Computed values

CoAgSi2 (Pmc21, orthorhombic) by DFT (PBE) -> density of states within about 0.4 eV of the Fermi energy 0.382 states/eV per atom
MgB2Si2 (Pnnm, orthorhombic), N at the Si position, 12.5% N by LAK -> density of states within about 0.4 eV of the Fermi energy 0.206 states/eV per atom
Be4NiSi (F-43m, cubic), As at the Si position, 1 in 8 by DFT (PBE) (remark: doubtful) -> density of states within about 0.4 eV of the Fermi energy 0.246 states/eV per atom
TiVSi2 (Pmmm, orthorhombic), W at the vanadium position, 25% W by r2SCAN meta-GGA -> density of states within about 0.4 eV of the Fermi energy 0.594 states/eV per atom
Fe3NiAs2 (Pmn21, orthorhombic) by r2SCAN meta-GGA -> density of states within about 0.4 eV of the Fermi energy 0.712 states/eV per atom, spin polarisation near the Fermi level -31.67 %, largest local spin magnetic moment μ_spin 2.600 μB
α-elemental iron by revPBE -> density of states within about 0.4 eV of the Fermi energy 0.918 states/eV per atom, spin polarisation near the Fermi level 30.69 %, largest local spin magnetic moment μ_spin 2.124 μB [experimental value: ordered moment = 2.2 μB (for Fe, neutron scattering)]
RuNiAl2 (P4/mmm, tetragonal), Fe at the Ni position, 12.5% Fe by DFT (PBEsol) -> density of states within about 0.4 eV of the Fermi energy 0.464 states/eV per atom
Co2NiSi6 (P-3m1), Zn substituting for Ni, 1 in 4 by DFT (PBEsol) (remark: doubtful) -> density of states within about 0.4 eV of the Fermi energy 0.214 states/eV per atom
MoRh (R-3m, rhombohedral), Pt at the Rh position, under -1% of biaxial strain in the (0001) plane ({111} on the underlying cubic axes), 1 in 16 by DFT (PBEsol) -> density of states within about 0.4 eV of the Fermi energy 0.945 states/eV per atom
Al2Cu (P-3m1, trigonal), neutral vacant Al site, 27-atom cell by DFT (PBE) -> density of states within about 0.4 eV of the Fermi energy 0.309 states/eV per atom
Fe5CoPd2Ni2 (P2/m, monoclinic), neutral Fe-on-Ni antisite, 30-atom cell by DFT (PBE) -> density of states within about 0.4 eV of the Fermi energy 0.881 states/eV per atom, spin polarisation near the Fermi level -58.78 %, net spin magnetization integrated over the cell 54.28 μB, largest local spin magnetic moment μ_spin 2.829 μB
ordered TiS0.5Se1.5 (P3m1, trigonal) by DFT (PBE) -> density of states within about 0.4 eV of the Fermi energy 0.411 states/eV per atom